{"compound": "ordered Ga0.25Al0.75N", "space_group": "P3m1, No. 156", "system": "neutral V(Al) (site 1 of 3), 32 atoms per supercell", "method": "hybrid DFT (HSE06)", "calculated widest gap near the Fermi level [eV]": 1.722, "calculated gap between filled and empty levels [eV]": 1.005, "net spin moment of the cell [μB]": 3, "largest spin moment on one atom [μB]": 0.528, "experiment": "Ga0.25Al0.75N (alloy, wurtzite, P63mc): band gap 5.25 eV (film, 300 K, deep-UV photoluminescence)"}
{"compound": "zinc-blende indium nitride", "system": "neutral V(N), 32 atoms per supercell", "method": "DFT (PBE)", "calculated widest gap near the Fermi level [eV]": 0.955, "calculated gap between filled and empty levels [eV]": 0.000, "experiment": "undoped InN (zincblende, F-43m): band gap 0.61 eV (direct)"}
{"compound": "InGa5N6", "space_group": "P3m1", "method": "DFT (LDA)", "calculated widest gap near the Fermi level [eV]": 0.769, "calculated gap between filled and empty levels [eV]": 0.769}
{"compound": "ordered MgS0.5Se0.5", "space_group": "R3m, No. 160", "system": "neutral V(Mg) (next to 3 S and 1 Se), 32 atoms per supercell", "method": "DFT (r2SCAN)", "calculated widest gap near the Fermi level [eV]": 2.712, "calculated gap between filled and empty levels [eV]": 0.359}